Simulation summary

## CHf₂N₂Zr (Fmmm)
DFT (PBEsol) results
volume per atom: 12 A^3/atom

## CrMoV₂ (F-43m)
MACE-MPA-0 (machine-learned potential) results
volume per atom: 13 A^3/atom

## BSeCl (Amm2), +2% uniaxial strain along [010]
PET-OMAD-S+D3(BJ) (machine-learned potential) results
remark: doubtful: it relaxed to a cell whose proportions differ from the given one's by over 8%
volume per atom: 23 A^3/atom

## AgCsKSb (P2₁/m), -1.2% biaxial strain in the (001) plane
HSE06 hybrid DFT results
volume per atom: 38 A^3/atom

## As₄NbP₄Ta₃ (P1)
HSE06 hybrid DFT results
volume per atom: 17 A^3/atom

## AgF₆InRb₂ (Fm-3m)
DFT-LDA results
volume per atom: 16 A^3/atom

## Ruddlesden-Popper Ba₂O₄Sn (I4/mmm), +1.6% biaxial strain in the (001) plane
rigid-ion Morse (force field) results
volume per atom: 17 A^3/atom
experiment: unstrained Ba2O4Sn (I4/mmm): volume 16.17 Å³/atom (diffraction)

## CsN₄RbV₂ (F-43m)
PET-OMAD-S (machine-learned potential) results
volume per atom: 18 A^3/atom

## CaHg₂Sn₂Sr (P3m1)
HSE06 hybrid DFT results
volume per atom: 28 A^3/atom

## LaPd₄Zn (F-43m)
PET-OMAD-S (machine-learned potential) results
volume per atom: 18 A^3/atom

## InAl3AsSb3 (Cm), +3% biaxial strain in the (001) plane
r2SCAN meta-GGA results
volume per atom: 30 A^3/atom

## ZrTa2Mo6 (P-31m)
HSE06 hybrid DFT results
volume per atom: 16 A^3/atom

## AlGa₇S₈ (P3m1)
PBEsol+D3 results
volume per atom: 21 A^3/atom

## Ca3LaY3O9 (R3)
DFT (PBEsol) results
volume per atom: 15 A^3/atom

## AsGa₄PSb₂ (Pmm2), +1.5% uniaxial strain along [010]
DFT-LDA results
volume per atom: 24 A^3/atom

## MgHgZn2S4 (I-42m)
r2SCAN meta-GGA results
volume per atom: 22 A^3/atom